| crystal | symmetry | case | method | calculated electronic band gap [eV] | measured |
|---|---|---|---|---|---|
| rhombohedral Cu1 Mg2 O6 Rh1 | R3 | uniaxial ε_[11-20] = +3%, ε⊥ = 0 | DFT (PBEsol) | 0.00 | - |
| tetragonal Mn1 Nb1 Ni2 | I4/mmm | same cell size and shape as MoMnNi2 | r2SCAN meta-GGA | 0.00 | - |
| orthorhombic Ag1 Cu1 | Pmma | same cell size and shape as AgAu | HSE06 hybrid DFT | 0.00 | - |
| orthorhombic ordered Cs3OCl0.5Br0.5 | Cmmm | - | HSE06 hybrid DFT | 1.83 | - |
| monoclinic ordered Sc0.375Ga0.125Al0.5N | Cm | -2% biaxial strain parallel to (010) | GW (G0W0@r2SCAN) | 4.49 | - |
| orthorhombic Hf1 La1 N1 O2 | Imma | at 2.5 GPa | HSE06@PBE | 3.52 | Hf1 La1 N1 O2 (Pnma) at ambient pressure: band gap 3.35 eV |
| triclinic Ge5 Si1 V2 W1 | P1 | uniaxial ε_[010] = -3.6%, ε⊥ = 0 | HSE06 hybrid DFT | 0.00 | - |
| cubic Pt1 Ru1 | Pm-3m | - | HSE06 hybrid DFT | 0.00 | - |
| trigonal Co2 Cu7 | P-31m | same cell size and shape as Co2Pt7 | DFT-LDA | 0.00 | - |
| inverse perovskite Sr3SnO | - | - | TPSSh | 0.00 | - |
| Au3Ge | P63/mmc | - | r2SCAN meta-GGA | 0.00 | - |
| tetragonal ordered CdSe0.5Te0.5 | P-4m2 | - | HSE06@PBE | 1.21 | - |
| trigonal Ca2 F2 Se1 | P-3m1 | same cell size and shape as Ca2SF2 | HSE06 hybrid DFT | 3.99 | - |
| YO2 | C2/m | - | MS-PBEl | 4.26 | - |
| RhSi2 | Fm-3m | on the lattice of RhGe2 | HSEsol | 0.00 | - |
| tetragonal Hg2 Pb3 S4 Se1 | I-4m2 | - | sX-LDA | 1.01 | - |